Computed values

trigonal Se$_6$Sn$_2$Zr [P$\bar{3}$m1] by HSE06+D3(BJ) => calculated electronic band gap 1.1 eV
triclinic AlLuSeTe$_3$Zn [P1] by HSE => calculated electronic band gap 1.7 eV
tetragonal F$_7$K$_3$Mg$_2$ [I4/mmm] by HSE => calculated electronic band gap 9.1 eV
rhombohedral AgFr$_3$K$_2$PSb [R3m] by HSE => calculated electronic band gap 1.3 eV
hexagonal N$_8$Pb$_3$Si$_3$ [P$\bar{6}$] by r²SCAN => calculated electronic band gap 0.3 eV
monoclinic GaInLa$_3$Pt$_3$Sn [Pm], -3% biaxial strain in the (100) plane by HSE => calculated electronic band gap 0.0 eV
rhombohedral AgBaCu$_2$ [R$\bar{3}$m] by LDA+SOC => calculated electronic band gap 0.0 eV
CrB-type niobium monoboride, +3% biaxial strain in the (010) plane, other dimensions held by rev-vdW-DF2 => calculated electronic band gap 0.0 eV; vs measured: unstrained NbB (B_f, Cmcm): band gap = 0 eV (a metal, no gap)
Ta5Rh [Cmmm], +1% uniaxial strain along [100] by r2SCAN+D3(BJ)-ATM => calculated electronic band gap 0.0 eV
trigonal Cl$_6$CsHgTl [P312] by HSE12s => calculated electronic band gap 3.5 eV
Hf3PbO [Cmcm], -2% biaxial strain in the (010) plane by r²SCAN => calculated electronic band gap 0.0 eV
trigonal ordered AgCl$_{0.5}$I$_{0.5}$ [P3m1], +1% uniaxial strain along [11-20] by HSE => calculated electronic band gap 1.6 eV
tetragonal Mg$_3$N$_2$OZn [P4/mmm] by HSE => calculated electronic band gap 1.4 eV
trigonal GeInP [P3m1], on the lattice of AlGeP by OFR2 => calculated electronic band gap 0.7 eV
trigonal In$_6$PtRh$_2$ [P$\bar{3}$m1] by GGA-PBEsol => calculated electronic band gap 0.0 eV
monoclinic Br$_6$C$_2$Se [P2$_1$/m], at 3 GPa by GW (G₀W₀@r2SCAN) => calculated electronic band gap 2.0 eV
VIrRhCo [Pmmm], at 2 GPa by HSE => calculated electronic band gap 0.0 eV
monoclinic AgCr$_3$S$_8$ [C2/m] by HSE => calculated electronic band gap 0.0 eV
Y4PbPTe2 [Imma] by r2SCAN+rVV10 => calculated electronic band gap 0.0 eV
tetragonal Bi$_2$O$_9$PbTa$_2$ [I4/mmm] by WC => calculated electronic band gap 1.8 eV
orthorhombic CN$_6$O [Pnma], +2.25% biaxial strain in the (001) plane, other dimensions held by r2SCAN0 => calculated electronic band gap 5.9 eV
monoclinic C$_3$H$_4$I$_2$O$_2$ [P2$_1$/c] by HSE06+D3 => calculated electronic band gap 4.0 eV
orthorhombic gallium oxide [Pnma], +2.25% uniaxial strain along [100] by TPSSh => calculated electronic band gap 2.6 eV; vs measured: unstrained Ga2O3 (C2/m): band gap = 4.8 eV
hexagonal krypton [P6$_3$/mmc], at 1.5 GPa by HSE06+D3 => calculated electronic band gap 8.8 eV; vs measured: Kr (Fm-3m) at ambient pressure: band gap = 11.6 eV (exciton series limit in absorption and reflection)